Calculated properties

Compound; Method; Result; measured
Fe2P-type palladium silicide; r2SCAN+D3; volume 13.9 Å³/atom; volume = 13.94 Å³/atom (diffraction)
kesterite CZTS; B3LYP; formation energy -0.61 eV atom⁻¹; formation enthalpy = -467.6 kJ/mol